Computed values

crystal	symmetry	case	functional	result	observed
FeNi2	Cmcm	-	DFT-PBE	volume 11.2 Å³/atom	-
alpha-GaPO4	P3121	(0001) in-plane biaxial strain of +2%, no out-of-plane cell relaxation	DFT-PBE	⟨d_NN⟩ 1.597 Å; minimum distance from Ga to its nearest neighbors 1.843 Å; longest Ga–X distance (X = first-shell neighbor) 1.849 Å	-
trigonal HfSiC2	P3m1	-	DFT-PBEsol	density ρ 7.387 g/cm³; ⟨d_NN⟩ 1.945 Å; length of lattice vector a 3.356 Å; c lattice constant 5.313 Å; average nearest-neighbor distance at the 4-coordinate Hf site 2.110 Å	-
face-centered cubic Ta	-	-	LDA (VWN)	calculated band gap 0.00 eV	Ta (phase not stated): band gap 0 eV (a metal, no gap)
MnPS3	C2/m	-4.5% uniaxial strain along [100]	rev-vdW-DF2	largest single-site spin moment (m_max) 4.114 μ_B; strain energy per atom 12.24 meV/atom; stress along the uniaxial loading direction (positive for tension) -4.330 GPa	unstrained MnPS3 (monoclinic layered, antiferromagnetic, C2/m): ordered moment 4.43 μB (for Mn, neutron powder diffraction)
cubic BaSrTiSnO6	F-43m	(001) in-plane biaxial strain of -1.5%	HSE06+D3(BJ)-ATM	calculated band gap 5.04 eV	-
tetragonal Pb2NbZrO6	P4/mmm	-	DFT (r2SCAN)	volume 13.9 Å³/atom	-
VMoSe4	-	2D sheet	DFT-PBE	density of states within about 0.2 eV of the Fermi energy 0.483 states/eV per atom; spin polarization near the Fermi level -20.71 %; largest single-site spin moment (m_max) 0.624 μ_B	-
orthorhombic Sn2CGe	Pmn21	-	PET-OMAD-S (machine-learned potential)	enthalpy of formation 0.53 eV/atom	-
Fe2CoNi	Pmmm	-	MACE-MPA-0 (machine-learned potential)	volume 11.5 Å³/atom	-
BaAlSiH	P3m1	-	rSCAN	average electron effective mass 0.29 m0	-
Li2RhIn	F-43m	at 5 GPa	r2SCAN+SOC	density of states within about 0.2 eV of the Fermi energy 0.329 states/eV per atom; average v_F 8.099 10⁵ m/s	-